Simulation summary

tetragonal TiMo$_{2}$SiN$_{2}$ (P4mm), keeping the CrMo$_{2}$SiN$_{2}$ lattice by HSE06 hybrid DFT => density of states within about 0.2 eV of the Fermi level 0.532 states/eV per atom
tetragonal YbMn$_{2}$Ge$_{2}$ (I4/mmm) by DFT (PBEsol) (remark: not the ground state; 4f moments left out) => density of states within about 0.2 eV of the Fermi level 0.615 states/eV per atom, spin polarisation near the Fermi level -22.48 %, largest spin moment on one atom 2.098 μB; vs measured: ordered moment = 3.03 μB (for Mn, at 10 K, by neutron diffraction, on a powder)
tetragonal SrAu$_{2}$Ga$_{2}$ (P4/nmm), external pressure of 1 GPa by MS-PBEl => density of states within about 0.2 eV of the Fermi level 0.422 states/eV per atom
monoclinic TaW$_{2}$Ti$_{4}$Mo$_{2}$ (C2/m) by DFT (PBEsol) => formation energy -0.06 eV per atom
tetragonal PdNiInSn (P4mm) by r2SCAN meta-GGA => volume 17.7 Å³ per atom
monoclinic Sn$_{4}$Se$_{3}$SC$_{4}$N$_{4}$F$_{4}$ (Pm), (001) in-plane biaxial strain of +0.75% by GW (G0W0 from PBEsol) => computed smallest direct gap 4.181 eV
rhombohedral SiNH$_{6}$F (R3m) by HSE06+BSE => binding energy of the lowest direct exciton 1.250 eV, energy of the lowest bright exciton 5.628 eV, refractive index at 589 nm with excitons 1.636
hexagonal HfPdNiAl (P$\bar{6}$m2) by LAK => density of states within about 0.2 eV of the Fermi level 0.530 states/eV per atom
Pb6SiO8 (F-43m) by HSE06 hybrid DFT => computed band gap 3.20 eV
tetragonal Cs$_{2}$CdGeO$_{4}$ (I$\bar{4}$) by DFT-LDA => electron effective mass 0.35 electron masses
tetragonal RuSn$_{2}$ (P4/mmm) by OFR2 => volume 20.3 Å³ per atom; vs measured: RuSn2 (I4/mcm): volume = 19.37 Å³/atom (diffraction)
BiAlO3 (R3m) by HSE06 hybrid DFT => electron effective mass 0.32 electron masses
trigonal SrCa$_{3}$Cu$_{4}$ (P3m1) by PET-OMat-S (machine-learned potential) => elastic constant C44 12.37 GPa, Poisson's ratio (Hill average) 0.295, longitudinal speed of sound in a polycrystal 3.773 km/s, transverse speed of sound in a polycrystal 2.035 km/s, elastic Debye temperature 223.4 K
trigonal TiV$_{3}$Si$_{2}$C$_{6}$ (P3m1) by MACE-MPA-0 (machine-learned potential) => volume 11.5 Å³ per atom
orthorhombic InAl$_{7}$N$_{2}$As$_{6}$ (Pmm2) by PET-OMAD-S (machine-learned potential) => volume 19.7 Å³ per atom
tetragonal Ni$_{3}$Ga (I4/mmm), uniaxial strain ∥ [110]: -0.75% by SOGGA11 => volume 12.3 Å³ per atom
rhombohedral Al$_{4}$As$_{3}$Sb (R3m) by GFN1-xTB (tight binding) => volume 22.6 Å³ per atom
L12 TiPt$_{3}$ (Pm$\bar{3}$m), uniaxial strain ∥ [001]: -0.5% by r2SCAN meta-GGA => volume 15.0 Å³ per atom; vs measured: unstrained TiPt3 (Pm-3m): volume = 14.80 Å³/atom (diffraction)
hexagonal Kr (P6$_{3}$/mmc) by r2SCAN+D3(BJ) => volume 46.3 Å³ per atom
Zr4FeNiAs2 (Pm) by HSE06 hybrid DFT => volume 17.5 Å³ per atom
tetragonal YNiSi (I4$_{1}$md) by HISS => density of states within about 0.2 eV of the Fermi level 0.455 states/eV per atom
Ba2SrI6 (P-62m), +1.6% uniaxial strain along [11-20] by HSE06 hybrid DFT => volume 40.9 Å³ per atom
Y2SiO5 (Pnma) by HSE06 hybrid DFT => computed band gap 6.20 eV; vs measured: Y2SiO5 (C2/c): optical gap = 6.69 eV (8 K)
MgO (Pm-3m), at 12 GPa by TPSS => hole mass (harmonic mean over directions) 1.097 m_e
tetragonal CrO (P4$_{2}$/mmc), (001) plane strained biaxially by -2.4%, remaining dimensions unchanged by TASK => electron effective mass 0.88 electron masses
orthorhombic Ta$_{2}$Mn$_{3}$Al (Cmmm), (001) in-plane biaxial strain of -2.4% by r2SCAN meta-GGA => magnetic moment 0.31 μB per atom
trigonal CsTlCd$_{2}$Sb$_{2}$ (P$\bar{3}$m1) by DFT (PBEsol) => formation energy -0.20 eV per atom
La5Ga2Sn (I4/mcm) by DFT (PBEsol) => density of states within about 0.4 eV of the Fermi level 1.234 states/eV per atom
monoclinic Sc$_{2}$FeRu$_{3}$C$_{2}$P$_{2}$ (Cm), (100) in-plane biaxial strain of +1.6% by DFT (PBEsol) => volume 13.2 Å³ per atom
rhombohedral SrAl$_{2}$ZrO$_{6}$ (R32) by r2SCAN+rVV10 => volume 10.1 Å³ per atom
monoclinic Mn$_{2}$VS$_{4}$ (C2/m) by r2SCAN meta-GGA (remark: doubtful) => volume 17.7 Å³ per atom
orthorhombic SrMg$_{2}$Pd (Cmcm), keeping the SrMg$_{2}$Cu lattice by DFT (PBEsol) (remark: doubtful: the k-mesh, or the interpolation on it, may be too coarse) => density of states within about 0.2 eV of the Fermi level 0.625 states/eV per atom